Relaxed structures from a DFT study of Ru on Al's site in AlP (F-43m)

They can include metastable forms, forms that only their symmetry keeps from distorting, and reference structures, such as a clean host or a free molecule. Many lattices were held, and may come from another functional.

A supercell with the defect (31 Al, 32 P and 1 Ru atoms, charge +1), relaxed in r2SCAN:
64
Lattice="0 10.945 0 -10.945 0 0 0 0 10.945" pbc="T T T"
Al -5.472 0.001 -0.001
Ru 0.001 0 -0.001
Al -2.738 2.739 0.029
Al -5.472 5.473 0
Al 0 5.473 0
Al -8.206 8.207 0.029
P -9.624 1.32 1.322
P -1.322 9.623 1.322
P -4.113 1.368 1.369
P -6.85 4.095 1.369
P -1.369 4.112 1.369
P -9.577 6.832 1.369
P -4.096 6.849 1.369
P -6.833 9.576 1.369
Al -2.738 0.03 2.738
Al -5.474 2.739 2.738
Al -0.029 2.739 2.738
Al -8.206 5.471 2.738
Al -2.738 5.475 2.738
Al -10.915 8.207 2.738
Al -5.47 8.207 2.738
Al -8.206 10.916 2.738
P -6.85 1.368 4.096
P -1.369 1.368 4.113
P -9.577 4.095 4.096
P -4.105 4.104 4.105
P -6.841 6.84 4.105
P -1.369 6.849 4.096
P -9.577 9.576 4.113
P -4.096 9.576 4.096
Al -5.472 0.001 5.472
Al 0 0 5.472
Al -8.206 2.739 5.47
Al -2.738 2.739 5.474
Al -5.472 5.473 5.472
Al 0 5.473 5.472
Al -8.206 8.207 5.475
Al -2.738 8.207 5.47
P -9.577 1.368 6.833
P -4.096 1.368 6.85
P -6.841 4.104 6.841
P -1.369 4.095 6.85
P -9.577 6.849 6.85
P -4.105 6.84 6.841
P -6.85 9.576 6.85
P -1.369 9.576 6.833
Al -8.206 0.03 8.206
Al -10.915 2.739 8.206
Al -5.47 2.739 8.206
Al -8.206 5.475 8.206
Al -2.738 5.471 8.206
Al -5.475 8.207 8.206
Al -0.029 8.207 8.206
Al -2.738 10.916 8.206
P -1.322 1.32 9.624
P -6.833 1.368 9.577
P -9.577 4.112 9.577
P -4.096 4.095 9.577
P -6.85 6.849 9.577
P -1.369 6.832 9.577
P -9.624 9.623 9.624
P -4.113 9.576 9.577
Al -8.206 2.739 10.915
Al -2.738 8.207 10.915

A supercell with the defect (107 Al, 108 P and 1 Ru atoms, charge +1), relaxed in r2SCAN:
216
Lattice="0 16.4175 0 -16.4175 0 0 0 0 16.4175" pbc="T T T"
Al -10.934 0 0
Al -5.484 0 0
Al -8.209 2.738 0
Al -2.739 2.739 0.032
Al -5.468 5.468 0.004
Al 0 5.484 0
Al -13.679 8.209 0
Al -8.208 8.209 0.001
Al -2.738 8.209 0
Al -10.95 10.95 0.004
Al 0 10.933 0
Al -13.679 13.678 0.032
Al -8.209 13.679 0
P -15.097 1.321 1.323
P -1.317 15.1 1.317
P -9.575 1.368 1.369
P -4.115 1.368 1.369
P -12.326 4.091 1.368
P -6.842 4.105 1.368
P -1.369 4.115 1.369
P -15.049 6.843 1.369
P -9.581 6.837 1.366
P -4.105 6.841 1.368
P -12.313 9.576 1.368
P -6.836 9.582 1.366
P -1.369 9.574 1.369
P -15.049 12.302 1.369
P -9.576 12.312 1.368
P -4.09 12.328 1.368
P -12.303 15.049 1.369
P -6.843 15.049 1.369
Al -8.209 0 2.738
Al -2.737 0.031 2.737
Al -10.944 2.734 2.733
Al -5.481 2.742 2.743
Al -0.032 2.739 2.739
Al -13.683 5.474 2.733
Al -8.21 5.474 2.736
Al -2.743 5.48 2.743
Al -10.944 8.207 2.736
Al -5.473 8.211 2.736
Al 0 8.209 2.738
Al -13.675 10.937 2.743
Al -8.207 10.944 2.736
Al -2.733 10.945 2.733
Al -16.386 13.681 2.737
Al -10.937 13.675 2.743
Al -5.473 13.684 2.733
Al -13.679 16.386 2.739
P -12.326 1.369 4.091
P -6.841 1.367 4.105
P -1.369 1.368 4.115
P -15.049 4.091 4.091
P -9.58 4.102 4.102
P -4.105 4.105 4.105
P -12.315 6.838 4.102
P -6.841 6.841 4.104
P -1.368 6.841 4.105
P -15.05 9.576 4.105
P -9.576 9.576 4.104
P -4.102 9.58 4.102
P -12.313 12.312 4.105
P -6.838 12.315 4.102
P -1.368 12.328 4.09
P -15.049 15.048 4.115
P -9.576 15.05 4.105
P -4.09 15.049 4.09
Al -5.467 0.003 5.467
Al 0 0 5.484
Al -13.684 2.734 5.474
Al -8.21 2.737 5.473
Al -2.743 2.742 5.481
Al -10.945 5.472 5.472
Al -5.474 5.475 5.474
Al -0.004 5.468 5.468
Al -13.681 8.208 5.473
Al -8.209 8.209 5.473
Al -2.736 8.211 5.473
Al -10.943 10.943 5.474
Al -5.472 10.945 5.472
Al -16.415 10.951 5.467
Al -13.675 13.675 5.481
Al -8.207 13.681 5.473
Al -2.733 13.684 5.473
Al -10.95 16.414 5.468
P -15.049 1.368 6.843
P -9.581 1.367 6.837
P -4.105 1.367 6.841
P -12.315 4.102 6.838
P -6.841 4.104 6.841
P -1.368 4.105 6.842
P -15.051 6.837 6.837
P -9.578 6.84 6.84
P -4.104 6.841 6.841
P -12.314 9.576 6.841
P -6.84 9.577 6.84
P -1.366 9.582 6.836
P -15.05 12.312 6.841
P -9.576 12.314 6.841
P -4.102 12.315 6.838
P -12.313 15.05 6.842
P -1.369 15.049 6.843
P -6.836 15.051 6.836
Al -13.679 0 8.209
Al -8.208 -0.001 8.208
Al -2.738 0 8.209
Al -10.944 2.737 8.208
Al -5.473 2.737 8.21
Al 0 2.738 8.209
Al -13.681 5.473 8.208
Al -8.209 5.473 8.209
Al -2.736 5.474 8.21
Al -10.944 8.209 8.209
Al -5.473 8.209 8.209
Al -0.001 8.209 8.208
Al -13.681 10.944 8.21
Al -8.209 10.944 8.209
Al -2.736 10.944 8.207
Al -10.944 13.681 8.21
Al -5.473 13.681 8.207
Al 0 13.679 8.209
P -12.313 1.367 9.577
P -6.837 1.367 9.581
P -1.369 1.368 9.575
P -15.05 4.105 9.577
P -9.577 4.104 9.577
P -4.102 4.102 9.58
P -12.314 6.841 9.577
P -6.84 6.84 9.578
P -1.366 6.837 9.581
P -15.051 9.581 9.581
P -9.578 9.577 9.578
P -4.104 9.576 9.576
P -12.315 12.315 9.58
P -6.841 12.314 9.576
P -1.368 12.312 9.576
P -15.049 15.049 9.575
P -4.105 15.05 9.576
P -9.581 15.051 9.581
Al -10.95 0.003 10.95
Al 0 0 10.934
Al -13.675 2.742 10.937
Al -8.208 2.737 10.944
Al -2.733 2.734 10.944
Al -16.415 5.468 10.95
Al -10.943 5.474 10.943
Al -5.472 5.472 10.945
Al -13.681 8.21 10.944
Al -8.209 8.209 10.944
Al -2.736 8.207 10.944
Al -10.945 10.945 10.945
Al -5.474 10.943 10.943
Al -0.004 10.95 10.95
Al -13.683 13.684 10.944
Al -8.21 13.681 10.944
Al -2.743 13.675 10.937
Al -5.468 16.414 10.95
P -15.049 1.368 12.303
P -9.577 1.367 12.313
P -4.091 1.369 12.326
P -12.313 4.105 12.313
P -6.838 4.102 12.315
P -1.368 4.091 12.326
P -15.05 6.841 12.313
P -9.577 6.841 12.314
P -4.102 6.838 12.315
P -12.315 9.579 12.315
P -6.841 9.576 12.314
P -1.368 9.576 12.313
P -15.049 12.326 12.326
P -9.58 12.315 12.315
P -4.105 12.312 12.313
P -12.326 15.049 12.326
P -6.842 15.05 12.313
P -1.369 15.049 12.303
Al -13.679 0.03 13.679
Al -8.209 0 13.679
Al -16.387 2.738 13.679
Al -10.937 2.742 13.675
Al -5.474 2.734 13.684
Al -13.675 5.48 13.675
Al -8.208 5.473 13.681
Al -2.733 5.474 13.683
Al -10.944 8.21 13.681
Al -5.473 8.208 13.681
Al 0 8.209 13.679
Al -13.684 10.943 13.684
Al -8.21 10.944 13.681
Al -2.743 10.937 13.675
Al -10.944 13.684 13.683
Al -5.481 13.675 13.675
Al -0.032 13.678 13.679
Al -2.739 16.386 13.679
P -12.303 1.368 15.049
P -6.843 1.368 15.049
P -15.049 4.114 15.049
P -4.091 4.091 15.049
P -1.369 6.843 15.049
P -15.049 9.574 15.049
P -12.326 12.326 15.049
P -1.369 12.302 15.049
P -9.575 15.049 15.049
P -4.115 15.048 15.049
P -1.323 1.321 15.097
P -9.577 4.105 15.05
P -12.313 6.841 15.05
P -6.837 6.837 15.051
P -9.581 9.581 15.051
P -4.105 9.576 15.05
P -6.841 12.312 15.05
P -15.097 15.095 15.097
Ru -16.414 0.003 16.414
Al -13.679 2.738 16.387
Al -10.95 5.468 16.415
Al -5.467 10.951 16.415
Al -2.737 13.681 16.386

A supercell with the defect (31 Al, 32 P and 1 Ru atoms, charge +1), relaxed in HSE06 with r2SCAN's correction to the forces for the k-mesh:
64
Lattice="0 10.9393 0 -10.9393 0 0 0 0 10.9393" pbc="T T T"
Ru -10.938 0.001 -0.001
Al -5.469 0 -0.001
Al -2.736 2.737 0.03
Al 0 5.47 0
Al -8.202 8.203 0.031
P -9.621 1.318 1.318
P -1.318 9.621 1.319
P -4.111 1.367 1.369
P -6.847 4.093 1.368
P -1.369 4.11 1.369
P -9.572 6.828 1.369
P -4.094 6.846 1.368
P -6.829 9.571 1.369
Al -2.736 0.031 2.736
Al -5.472 2.738 2.737
Al -0.03 2.737 2.736
Al -8.201 5.467 2.737
Al -2.737 5.473 2.737
Al -10.909 8.203 2.737
Al -5.467 8.202 2.737
Al -8.202 10.909 2.736
P -6.847 1.367 4.093
P -1.369 1.367 4.111
P -9.573 4.092 4.093
P -4.103 4.102 4.103
P -6.837 6.836 4.103
P -1.368 6.846 4.094
P -9.572 9.57 4.111
P -4.094 9.571 4.094
Al -5.469 0.002 5.469
Al 0 0 5.469
Al -8.201 2.738 5.466
Al -2.737 2.738 5.472
Al -10.938 5.47 5.469
Al -5.469 5.47 5.469
Al -8.201 8.202 5.472
Al -2.737 8.202 5.467
P -9.572 1.368 6.829
P -4.093 1.367 6.847
P -6.837 4.102 6.837
P -1.368 4.093 6.847
P -9.573 6.846 6.847
P -4.104 6.836 6.837
P -6.847 9.572 6.847
P -1.369 9.571 6.829
Al -8.201 0.032 8.201
Al -10.908 2.738 8.202
Al -5.466 2.738 8.201
Al -8.201 5.473 8.201
Al -2.737 5.467 8.201
Al -5.472 8.202 8.201
Al -0.031 8.203 8.202
Al -2.736 10.909 8.202
P -1.318 1.318 9.622
P -6.829 1.368 9.572
P -9.572 4.11 9.572
P -4.093 4.092 9.573
P -6.847 6.846 9.573
P -1.369 6.828 9.572
P -9.621 9.621 9.621
P -4.111 9.571 9.572
Al -8.202 2.738 10.908
Al -5.469 5.47 10.938
Al -2.737 8.203 10.909

A supercell with the defect (31 Al, 32 P and 1 Ru atoms, charge +1), relaxed in PBEsol with r2SCAN's correction to the forces for the k-mesh:
64
Lattice="0 10.9427 0 -10.9427 0 0 0 0 10.9427" pbc="T T T"
Al -5.471 0.001 -0.001
Al -2.733 2.735 0.027
Al -5.471 5.472 0.001
Al 0.001 5.472 -0.001
Al -8.207 8.21 0.028
Ru -0.001 10.941 0.001
P -9.635 1.308 1.309
P -1.31 9.632 1.311
P -4.112 1.368 1.368
P -6.85 4.093 1.369
P -1.368 4.112 1.368
P -9.575 6.831 1.368
P -4.094 6.849 1.369
P -6.831 9.575 1.368
Al -2.734 0.031 2.734
Al -5.473 2.738 2.738
Al -0.027 2.735 2.733
Al -8.205 5.47 2.738
Al -2.737 5.474 2.737
Al -10.912 8.209 2.734
Al -5.469 8.205 2.737
Al -8.208 10.915 2.733
P -6.849 1.367 4.095
P -1.368 1.368 4.112
P -9.576 4.093 4.095
P -4.104 4.104 4.104
P -6.839 6.838 4.104
P -1.369 6.849 4.094
P -9.575 9.575 4.112
P -4.094 9.574 4.094
Al -5.471 -0.001 5.471
Al 0.001 0.001 5.471
Al -8.204 2.738 5.469
Al -2.738 2.738 5.473
Al -5.471 5.472 5.471
Al -0.001 5.472 5.471
Al -8.205 8.205 5.473
Al -2.737 8.205 5.469
P -9.576 1.367 6.832
P -4.095 1.367 6.849
P -6.839 4.104 6.839
P -9.576 6.848 6.849
P -4.104 6.838 6.839
P -1.368 9.575 6.831
P -1.369 4.093 6.85
P -6.85 9.573 6.85
Al -8.208 0.029 8.207
Al -10.915 2.735 8.208
Al -5.469 2.738 8.204
Al -8.205 5.474 8.205
Al -2.738 5.47 8.205
Al -5.473 8.205 8.205
Al -0.028 8.21 8.207
Al -2.733 10.916 8.208
P -1.308 1.308 9.635
P -6.832 1.367 9.576
P -9.576 4.11 9.575
P -4.095 4.093 9.576
P -6.849 6.848 9.576
P -1.368 6.831 9.575
P -9.634 9.634 9.634
P -4.112 9.575 9.575
Al -8.208 2.735 10.914
Al -2.734 8.209 10.912
